r2SCAN meta-GGA gives the (110) surface plane of tetragonal Tl2CdSiTe4 in I-42m an IP of 4.68 eV.
r2SCAN meta-GGA gives the (10-12) surface plane of trigonal DyCu2BS4 in P3_121 (remark: 4f levels left out) an IP of 5.49 eV.
r2SCAN meta-GGA predicts that the (010) surface plane of orthorhombic Na2Cd3SnO6 in Fddd has an IP of 4.72 eV.
r2SCAN+rVV10 gives the (110) surface plane of cubic AlN in F-43m an IP of 5.85 eV. Experimentally, AlN (P63mc) has an ionisation energy of 9.5 eV (air-exposed epitaxial film, unchanged after sputter and anneal, synchrotron ARUPS).
r2SCAN+D4 gives the (100) surface of Sb2TeSe2 in Pnma an IP of 5.22 eV.
r2SCAN+U gives the (100) surface of PtTiO4 in I41md an IP of 6.95 eV.
r2SCAN meta-GGA predicts that the (110) surface plane of rutile TiO2 has an IP of 7.61 eV. In experiments on it, the ionisation energy is 7.67 eV (single crystal, (110) face, UPS work function plus XPS valence-band edge).
r2SCAN meta-GGA gives the (112) surface plane of orthorhombic SrCaMn2Bi2H2 in Pmma an IP of 3.62 eV.
r2SCAN+rVV10 predicts that the (010) surface plane of monoclinic Rb2BrCl5 in P2_1/m has an IP of 6.66 eV.
r2SCAN meta-GGA gives the (010) surface plane of orthorhombic Cu2CdBS3Br in Pmn2_1 an IP of 5.28 eV.
r2SCAN meta-GGA predicts that the (104) surface plane of orthorhombic GaSi4As in P2_12_12_1 has an IP of 4.91 eV.
r2SCAN meta-GGA gives the (11-20) surface plane of rhombohedral Y2IrAlH12 in R3m an IP of 5.76 eV.
r2SCAN+rVV10 gives the (110) surface plane of orthorhombic Cs3AlBi2 in Immm an IP of 2.34 eV.
r2SCAN meta-GGA predicts that the (010) surface plane of monoclinic Sr2PbTiO6 in P2_1/c has an IP of 6.32 eV.
r2SCAN meta-GGA gives the (112) surface plane of tetragonal MgHgZnP2 in I4_1/acd an IP of 4.36 eV.
r2SCAN+rVV10 gives the (210) surface plane of orthorhombic AgBiTi2O6 in Pmc2_1 an IP of 6.60 eV.